Calculated properties

compound & symmetry & case & theory & remark & computed Eg [eV] & expt. \\
\hline
full-Heusler Ga2IrLi & - & -3% (001) biaxial strain & rSCAN & - & 0.00 & unstrained Ga2IrLi (Fm-3m): band gap = 0 eV (a metal, no gap) \\
orthorhombic Cl2F2Hf & #65 & - & HSE06@PBE & - & 4.90 & - \\
AgCu4NiSn2 & Amm2 & +1% biaxial strain in the (100) plane, other dimensions held & DFT (PBEsol) & - & 0.00 & - \\
rhombohedral KN2O8Sb & #148 & +3% (0001) biaxial strain & DFT (PBE) & - & 2.08 & - \\
tetragonal AgI2Tl & #140 & -1% (001) biaxial strain & DFT (PBEsol) & - & 1.28 & - \\
rock-salt AgCl & - & [001]–[110] shear strain: +1.5% & HSE06@PBE & - & 2.35 & unstrained AgCl (Fm-3m): band gap = 3.33 eV (approximate) \\
monoclinic H2KLiO2 & #6 & - & HSE06@PBE & - & 4.78 & - \\
tetragonal CuPtTiW & #99 & - & RPBE & - & 0.00 & - \\
15R-CSi & #160 & - & r2SCAN meta-GGA & - & 2.33 & band gap = 2.99 eV (15R, 4.2 K) \\
monoclinic Al2GaInO6 & #8 & - & HSE06@PBE & - & 3.86 & - \\
Br2Cd & - & atomically thin sheet, cell parameters taken from HgBr2 & DFT-LDA & - & 3.01 & - \\
AlB5N6 & P-62m & - & PBE+D3(BJ) & - & 3.36 & - \\
monoclinic Al3B3N8Sc2 & #6 & - & HSE06 hybrid DFT & - & 3.51 & - \\
double perovskite Ba2ScTaO6 & Fm-3m & - & HSE03 & - & 4.38 & band gap = 4.66 eV (powder, diffuse reflectance) \\
trigonal S2Se2TiZr & #156 & - & HSE06 hybrid DFT & doubtful: the step to a band edge, which was taken from another method's bands, may not hold here & 0.48 & - \\
hexagonal HfSSe & #187 & - & r²SCAN+rVV10 & - & 0.00 & - \\
monoclinic AlInN4Sc2 & #8 & - & PBEsol0 & - & 3.13 & - \\
tetragonal As2Ga3P & #119 & cell parameters taken from Al3PAs2 & DFT-LDA & - & 0.40 & - \\
Hf2WTaO8 & Cmmm & - & LAK & - & 0.00 & - \\
monoclinic NiPdSi2 & #4 & [001] axis strained uniaxially by -1.5% & TPSS & - & 0.00 & - \\
trigonal Hf3Se8Te2V2 & #156 & [1-100] axis strained uniaxially by +0.75% & DFT-LDA & - & 0.00 & - \\
monoclinic I3La5Si5 & #12 & -3% (001) biaxial strain & DFT (PBEsol) & - & 0.00 & - \\
trigonal ordered In0.5Al0.5N & #156 & cell parameters taken from GaAlN2 & DFT-LDA & - & 0.93 & In0.5Al0.5N (alloy, wurtzite, P63mc): optical gap = 2.56 eV (film, sputtered on sapphire, degenerate n-type 10^20-10^21 cm-3, Burstein-Moss shifted) \\
orthorhombic CaSe3 & #25 & - & r2SCAN meta-GGA & - & 0.00 & - \\